First-principles data

langbeinite-type Be3Ca2Cs2F12 was studied in r²SCAN, where its V/N equals 15.9 Å³ per atom. In the lab, it shows a volume of 15.99 Å³/atom (diffraction).

Within PBEsol, Mn3Co20B6 in Fm-3m is found to have an average transport spin polarization P (phonon scattering only) of 43 %, a maximum spin polarization of the phonon-limited current over all directions of 43 %, an absolute value of the average spin polarisation of the phonon-limited current of 43 % and an intrinsic (phonon-limited) resistivity along the easy transport direction at room temperature of 138.71 μΩ-cm.

Zr5Sb3S in P63/mcm, no. 193 was studied in r²SCAN, where its V/N equals 21.0 Å³ per atom.

Within r²SCANh, anatase-type ZrO2 is found to have an ε_∞ of 3.90, a lowest optical phonon frequency at Γ of 139 cm⁻¹ and a top of the phonon spectrum at Γ with the LO–TO correction applied of 803 cm⁻¹. Measurements on ZrO2 (phase not stated) find an electronic permittivity of 4.8 (from refractive index squared).

ZnCN2 in I-42d was studied in PBEsol, with HSE06's band energies (remark: not converged), where its electron momentum scattering time equals 14 fs and its μ(m*_DOS/m_0)^(3/2) for electrons equals 22 cm2/V·s.

Within r²SCAN+rVV10, NbTaB (151) in Cmcm, no. 63 is found to have an E_surf of 3.58 J/m².

MgGa2S4 in R-3m was studied in ensemble Monte Carlo (on r²SCAN's valleys corrected by HSE06), where its average electron velocity over the first 50 nm at 100 kV/cm equals 1.81 10⁷ cm/s and its v_drift (electrons, F = 100 kV/cm) equals 1.70 10⁷ cm/s.

tetrataenite (NiFe) was studied in r²SCAN, where its highest magnetic moment on any atom equals 2.95 Bohr magnetons, its magnetic polarization J equals 1.84 T, its unsigned degree of spin polarisation at E_F equals 55 % and its energy gain of the FM state over the most stable alternative spin configuration equals 136 meV per magnetic atom. In experiments on NiFe (alloy, Fm-3m), the ordered moment is 2.6 μB (for Fe, neutron diffuse scattering). In experiments on NiFe (fcc, Fm-3m), the saturation magnetisation is 1.6 T.

Ca3InO in Pm-3m was studied in r²SCAN, where its formation energy per atom equals -1.57 eV per atom.

Within r²SCAN, the (111) surface of TbMn4Al8 in I4/mmm is found to have an E_surf of 1.57 J/m².

Within isotropic Eliashberg theory in r²SCAN, rock-salt HfN in Fm-3m is found to have an isotropic Eliashberg T_c of 13.1 K. In the lab, HfN (Fm-3m) shows a superconducting temperature of 6.2 K.

Within r²SCAN, BiPt4La6 in Cmcm, no. 63 (remark: the magnetic order is undecided) is found to have a net spin moment of 0.06 Bohr magnetons per atom.

LiTiGa6 in P4/mmm (spin-orbit: if heavy) was studied in r²SCAN, where its electrical resistivity of a square nanowire 8 nm wide at room temperature (r2SCAN, with any SOC correction) equals 37.3 μΩ-cm.

Within r²SCAN, MnGaAl2 in P42/mnm is found to have a highest magnetic moment on any atom of 1.83 Bohr magnetons, a magnetic polarization J of 0.00 T, an unsigned degree of spin polarisation at E_F of 0.00 % and an energy gain of the FM state over the most stable alternative spin configuration of -23 meV per magnetic atom.

spinel CoCr2O4 in Fd-3m was studied in r²SCANh, where its formation energy per atom equals -2.28 eV per atom. Experiment gives it a formation enthalpy of -1430 kJ/mol (298 K, thermochemical tables).

Within r²SCAN, CdPtSr in Pnma, no. 62 is found to have a G of 26 GPa and a Young's modulus E of 68 GPa.